## monoclinic InScAl2N4 (space group Pm, No. 6)
GGA-PBEsol results
calculated bandgap: 2.07 eV

## Fe2Sb (space group P4/nmm)
vdW-DF-cx results
calculated bandgap: 0.00 eV

## orthorhombic InNbO4 (space group Cmmm, No. 65)
DFT-LDA results
calculated bandgap: 1.99 eV

## NbW (space group Pm-3m)
PW91 results
calculated bandgap: 0.00 eV

## tetragonal Li2PbTa2O7 (space group I4/mmm, No. 139)
GGA-PBEsol results
calculated bandgap: 2.20 eV

## rock-salt CaS (space group Fm-3m, No. 225), uniaxial strain ε = -1% along [001]
GGA-PBE results
calculated bandgap: 2.36 eV
observed: unstrained CaS (Fm-3m): band gap = 4.4 eV (indirect)

## rhombohedral BiSbSTe2 (space group R3m, No. 160), -1% biaxial strain parallel to (0001)
PBE+D3(BJ) results
calculated bandgap: 0.60 eV

## SrIn2SbP (space group P63mc), +1% uniaxial strain along [0001]
PBE0@PBE results
remark: doubtful: the step to a band edge, which was taken from another method's bands, may not hold here
calculated bandgap: 0.50 eV

## cubic Bi2O3 (space group Fd-3m, No. 227), -0.5% biaxial strain parallel to (111)
HSE06@PBE results
calculated bandgap: 3.84 eV
observed: unstrained Bi2O3 (P21/c): band gap = 2.8 eV (approximate)

## orthorhombic ZnB4Ge (space group Pmmm, No. 47), at 9 gigapascals
r²SCAN results
calculated bandgap: 0.00 eV

## c-Si
HSE06@PBE results
calculated bandgap: 1.15 eV
observed: band gap = 1.12 eV (cubic, 298 K)

## marcasite-type RuSb2
r²SCAN results
calculated bandgap: 0.15 eV
observed: band gap = 0.3 eV (powder, 300 K, thermal activation of conductivity)

## trigonal GeSiO4 (space group P-3m1, No. 164)
HSE06@PBE results
calculated bandgap: 5.62 eV

## tetragonal RbNaHI (space group P4mm, No. 99), uniaxial strain ε = -1% along [001]
HSE06@PBE results
calculated bandgap: 4.24 eV

## Tl3BiF6 (space group Fm-3m), at 1 GPa
PBE0 results
calculated bandgap: 3.26 eV

## orthorhombic MgZnSn2O6 (space group Pmc21, No. 26)
r²SCAN results
calculated bandgap: 2.03 eV